Calculated properties

Q: What does PBE+D3 give for t-Se?
A: The average volume per atom is 25.8 Å3/atom.
In the lab, Se (P3221) shows a volume of 27.10 Å³/atom (diffraction).

Q: What does GGA-PBEsol give for As1 Na1 Te2 [P4/mbm] (P = 1.5 GPa)?
A: The density of states N(E) averaged over approximately EF ± 0.2 eV is 0.603 states/eV per atom.

Task: estimate the SevenNet-l3i5 (machine-learned potential) result for Co1 Mo2 Ru3 [Cm] (uniaxial strain ∥ [010]: +2.4%, transverse dimensions constant).
Answer: strain energy 8.113 meV per atom and uniaxial stress σ (positive in tension) 7.424 GPa

Q: What does PET-MAD-S 1.6 (machine-learned potential) give for Ag1 Cl2 Na1 [P4/mmm]?
A: The average volume per atom is 21.8 Å3/atom.

Q: What does PET-OMAD-S (machine-learned potential) give for a 2D form of O5 V2 (biaxial strain ε∥ = +0.75%)?
A: The strain energy is 0.894 meV per atom and the mean in-plane stress (σxx + σyy)/2 (negative in compression) is 1.256 N/m.

Q: What does revPBE give for Li2 O1 [Pn-3m] (remark: doubtful: the cell is unstable against strain in DFT)?
A: The C11 is 48.31 GPa, the C12 is 50.67 GPa and the C44 is 36.27 GPa.

Q: What does r²SCAN+rVV10 give for 3R-TaSe2 (initially R3m, polymorph 1)?
A: The density of states N(E) averaged over approximately EF ± 0.2 eV is 0.743 states/eV per atom and the avg. Fermi velocity vF is 2.836 10⁵ m/s.

Task: estimate the PBE+D3(BJ) result for 1T-HfSe2 [P-3m1] (+3% [11-20]/[0001] shear strain) (remark: without LO-TO splitting).
Answer: highest-frequency Γ mode without LO–TO splitting 219 cm⁻¹